* tetragonal Al3Rh2Mn (P4/mmm), (101) surface plane, 11.2 Å thick film: HSEsol calculated electronic band gap 0.0 eV
* PdAl2 (Fm-3m), W substituting for Pd, 1 in 16: r2SCAN+SOC (remark: doubtful) mean density of states in a window of roughly ±0.4 eV centred on E_F 0.359 states/eV per atom
* trigonal Cu3Sc3SiGe2 (P31m): HSE12 mean density of states in a window of roughly ±0.4 eV centred on E_F 0.103 states/eV per atom
* trigonal Y2C (P-3m1), (11-20) surface plane, 5.3 Å thick film: HSE06 hybrid DFT calculated electronic band gap 0.0 eV; vs experiment: bulk Y2C (R-3m): band gap = 0 eV (metallic, no gap)
* tetragonal Fe2GdB2 (I4/mmm), (101) surface plane, 10.0 Å thick film: r2SCAN meta-GGA (remark: doubtful: this method may have relaxed the cell to another structure than the given one) mean density of states in a window of roughly ±0.2 eV centred on E_F 0.333 states/eV per atom, spin polarization near E_F 39.45 %
* orthorhombic GaInBSb3 (Imm2), (100) surface plane, 8.3 Å thick film: HSE06 hybrid DFT (remark: doubtful) calculated electronic band gap 0.2 eV
* tetragonal Mo3P (I-42m), selenium on the phosphorus site, doped with 12.5% selenium: DFT (PBEsol) mean density of states in a window of roughly ±0.4 eV centred on E_F 0.701 states/eV per atom
* tetragonal CuNb2Ti (P4mm), (110) surface plane, 6.9 Å thick film: optB88-vdW workfunction 4.1 eV
* monazite-type BiPO4 (P21/c), Ge substituting for P, 1 in 4: r2SCAN meta-GGA calculated maximum gap around the Fermi energy 4.048 eV, calculated HOMO-LUMO energy gap ΔE_HL 0.000 eV; vs experiment: undoped BiPO4 (P21/c): band gap = 3.92 eV (powder, diffuse reflectance)
* hexagonal CoMn3 (P63/mmc), (0001) surface plane, 3.9 Å thick film: MEAM (force field) surface energy 1.4 J/m²
* monoclinic Se2O (C2): rev-vdW-DF2 lattice parameter c 4.394 angstrom, crystal density 5.064 g/cm³
* cubic ZnRa2TeO6 (Fm-3m), gallium on the zinc site, sublattice concentration 1/4: HSE06 hybrid DFT calculated maximum gap around the Fermi energy 1.497 eV, calculated HOMO-LUMO energy gap ΔE_HL 0.000 eV